{"formula": "ScYSe₃", "sg": "P2₁/m, #11", "xc": "SevenNet-l3i5 (machine-learned potential)", "Voigt–Reuss–Hill shear modulus [GPa]": 18.71, "Young's modulus (Voigt–Reuss–Hill average) [GPa]": 47.67, "ν_VRH": 0.274, "polycrystalline longitudinal sound velocity [km s⁻¹]": 3.647, "polycrystalline transverse sound velocity [km s⁻¹]": 2.036, "Debye temperature Θ_D from the average sound velocity [K]": 224.2}
{"formula": "ordered InP₀.₆As₀.₄", "sg": "C2, #5", "xc": "GFN1-xTB (tight binding)", "Voigt–Reuss–Hill shear modulus [GPa]": 20.74, "Young's modulus (Voigt–Reuss–Hill average) [GPa]": 55.90, "ν_VRH": 0.348, "calculated Vickers hardness (empirical relation) [GPa]": 3.131, "polycrystalline longitudinal sound velocity [km s⁻¹]": 4.215, "polycrystalline transverse sound velocity [km s⁻¹]": 2.035}
{"formula": "Mg₃YTe₄", "sg": "Cmmm, #65", "xc": "PET-OMAD-S (machine-learned potential)", "Voigt–Reuss–Hill shear modulus [GPa]": 31.68, "Young's modulus (Voigt–Reuss–Hill average) [GPa]": 78.78, "ν_VRH": 0.243, "polycrystalline longitudinal sound velocity [km s⁻¹]": 4.223, "polycrystalline transverse sound velocity [km s⁻¹]": 2.460, "Debye temperature Θ_D from the average sound velocity [K]": 272.0}
{"formula": "Cr₂Fe", "sg": "Cmcm, #63", "xc": "PET-OMat-S (machine-learned potential)", "Voigt–Reuss–Hill shear modulus [GPa]": 98.26, "Young's modulus (Voigt–Reuss–Hill average) [GPa]": 245.1, "E − E(Fmmm) [meV per atom]": 38.88, "ν_VRH": 0.247, "polycrystalline longitudinal sound velocity [km s⁻¹]": 6.146, "polycrystalline transverse sound velocity [km s⁻¹]": 3.562}
{"formula": "Ti₃Ta₃Si₄", "sg": "Amm2, #38", "xc": "PET-OMat-S (machine-learned potential)", "Voigt–Reuss–Hill shear modulus [GPa]": 112.2, "Young's modulus (Voigt–Reuss–Hill average) [GPa]": 277.2, "ν_VRH": 0.235, "polycrystalline longitudinal sound velocity [km s⁻¹]": 6.156, "polycrystalline transverse sound velocity [km s⁻¹]": 3.624, "Debye temperature Θ_D from the average sound velocity [K]": 479.4}
{"formula": "Ti₂Al₃", "sg": "I4/mmm, #139", "xc": "PET-OMat-S (machine-learned potential)", "Voigt–Reuss–Hill shear modulus [GPa]": 55.59, "Young's modulus (Voigt–Reuss–Hill average) [GPa]": 142.4, "elastic constant C11 [GPa]": 184.4, "elastic constant C12 [GPa]": 55.38, "elastic constant C13 [GPa]": 92.14, "elastic constant C33 [GPa]": 127.5}
{"formula": "MgAlSc₈Cd₂Zn₄", "sg": "P2/m, #10", "xc": "MACE-MPA-0 (machine-learned potential)", "Voigt–Reuss–Hill shear modulus [GPa]": 34.81, "Young's modulus (Voigt–Reuss–Hill average) [GPa]": 87.83, "ν_VRH": 0.262, "polycrystalline longitudinal sound velocity [km s⁻¹]": 4.840, "polycrystalline transverse sound velocity [km s⁻¹]": 2.749, "Debye temperature Θ_D from the average sound velocity [K]": 334.0}
{"formula": "NaCrS2", "sg": "P-3m1", "case": "on the lattice of NaRhS2", "xc": "PET-OMat-S (machine-learned potential)", "Voigt–Reuss–Hill shear modulus [GPa]": 36.78, "Young's modulus (Voigt–Reuss–Hill average) [GPa]": 91.77, "elastic constant C11 [GPa]": 120.6, "elastic constant C12 [GPa]": 33.20, "elastic constant C13 [GPa]": 32.97, "elastic constant C33 [GPa]": 106.8}
{"formula": "Pt₅Ni₄Co", "sg": "P4/mmm, #123", "xc": "EAM (force field)", "Voigt–Reuss–Hill shear modulus [GPa]": 58.71, "Young's modulus (Voigt–Reuss–Hill average) [GPa]": 161.6, "elastic constant C11 [GPa]": 309.4, "elastic constant C12 [GPa]": 156.8, "elastic constant C13 [GPa]": 198.2, "elastic constant C33 [GPa]": 242.4}
{"formula": "CuInSe₂", "sg": "Ima2, #46", "case": "Ima2-ordered", "xc": "PBEsol", "Voigt–Reuss–Hill shear modulus [GPa]": 21.38, "Young's modulus (Voigt–Reuss–Hill average) [GPa]": 57.47, "max. Γ phonon freq. (computed cell) [cm-1]": 223.1, "ΔE relative to the P4̄m2 configuration [meV per atom]": 24.89, "ν_VRH": 0.344, "polycrystalline longitudinal sound velocity [km s⁻¹]": 3.932, "observed": "CuInSe2 (I-42d): shear modulus = 21.81 GPa (polycrystal, 295 K, from pulse-echo speeds of sound), Poisson's ratio = 0.35 (polycrystal, 295 K, from pulse-echo speeds of sound); CuInSe2 (chalcopyrite, I-42d): Young's modulus = 68.8 GPa (ultrasound); CuInSe2 (diamond-like, I-42d): longitudinal speed of sound = 3.77 km/s (literature experiment)"}
{"formula": "TiNi₆Pb", "sg": "P4/mmm, #123", "case": "cell parameters taken from TiNi₆Ge", "xc": "PET-OMat-S (machine-learned potential)", "Voigt–Reuss–Hill shear modulus [GPa]": 97.44, "Young's modulus (Voigt–Reuss–Hill average) [GPa]": 259.5, "elastic constant C11 [GPa]": 353.8, "elastic constant C12 [GPa]": 214.2, "elastic constant C13 [GPa]": 210.1, "elastic constant C33 [GPa]": 338.8}
{"formula": "MnRu₂PtNi₄", "sg": "P4/mmm, #123", "xc": "MACE-MPA-0 (machine-learned potential)", "Voigt–Reuss–Hill shear modulus [GPa]": 98.57, "Young's modulus (Voigt–Reuss–Hill average) [GPa]": 257.6, "elastic constant C11 [GPa]": 302.7, "elastic constant C12 [GPa]": 177.1, "elastic constant C13 [GPa]": 180.2, "elastic constant C33 [GPa]": 316.4}